Calculated properties

## hexagonal GaAgHf4N2 [P-6m2, hexagonal]
OFR2 results
density of states within about 0.2 eV of the Fermi energy: 0.387 states/eV per atom

## Nb2IrCo3 [R-3m], on the lattice of Zr2IrCo3
LDA results
density of states within about 0.2 eV of the Fermi energy: 1.691 states/eV per atom
spin polarization near the Fermi level: -6.06 %
largest on-site spin moment: 0.321 μ_B

## orthorhombic SnRuCoMn [Pmmm, orthorhombic]
r2SCAN results
density of states within about 0.2 eV of the Fermi energy: 0.572 states/eV per atom
mean Fermi velocity ⟨vF⟩: 2.863 10⁵ m/s
spin polarization near the Fermi level: -7.23 %
polycrystalline shear modulus in the Voigt-Reuss-Hill approximation: 87.06 GPa
Young's modulus (Voigt–Reuss–Hill average): 221.5 GPa
largest on-site spin moment: 3.760 μ_B

## hexagonal HfS [P63/mmc, hexagonal]
HSE06 results
density of states within about 0.2 eV of the Fermi energy: 0.276 states/eV per atom
mean Fermi velocity ⟨vF⟩: 5.131 10⁵ m/s

## tetragonal W3Ti5 [P4/mmm, tetragonal]
vdW-DF-cx results
density of states within about 0.2 eV of the Fermi energy: 1.587 states/eV per atom

## Ti3Ir2CuGa2Al [Amm2]
HISS results
density of states within about 0.2 eV of the Fermi energy: 0.257 states/eV per atom

## ζ-Ti4N3
r2SCAN results
density of states within about 0.2 eV of the Fermi energy: 0.506 states/eV per atom

## rhombohedral ordered Si2.5Ge1.5C [R3m, rhombohedral]
r2SCAN+SOC results
density of states within about 0.2 eV of the Fermi energy: 0.110 states/eV per atom

## hexagonal AlHf2 [P63/mmc, hexagonal]
TPSS results
density of states within about 0.2 eV of the Fermi energy: 0.826 states/eV per atom

## orthorhombic SnCu2Te3 [Imm2, orthorhombic]
r2SCAN-L results
density of states within about 0.2 eV of the Fermi energy: 0.109 states/eV per atom

## cubic PdMgTe [F-43m, cubic]
rVV10 results
density of states within about 0.2 eV of the Fermi energy: 0.120 states/eV per atom

## tetragonal Al4CuAg3 [P4/mmm, tetragonal], using the Ru3CuAl4 cell parameters
r2SCAN+SOC results
density of states within about 0.2 eV of the Fermi energy: 0.271 states/eV per atom

## Heusler AlCo2Ta
BLYP results
density of states within about 0.2 eV of the Fermi energy: 0.319 states/eV per atom
mean Fermi velocity ⟨vF⟩: 3.531 10⁵ m/s
spin polarization near the Fermi level: 59.12 %
largest on-site spin moment: 1.014 μ_B
expt.: ordered moment = 0.75 μB (for Co)

## hexagonal Sr2Ge3Al [P-6m2, hexagonal]
LDA results
remark: doubtful
density of states within about 0.2 eV of the Fermi energy: 0.413 states/eV per atom

## trigonal Hf3S3SeTe2 [P31m, trigonal]
vdW-DF3-opt1 results
density of states within about 0.2 eV of the Fermi energy: 0.118 states/eV per atom

## Ca2InGaP2 [P4mm], at 3 GPa
PBEsol results
density of states within about 0.2 eV of the Fermi energy: 0.267 states/eV per atom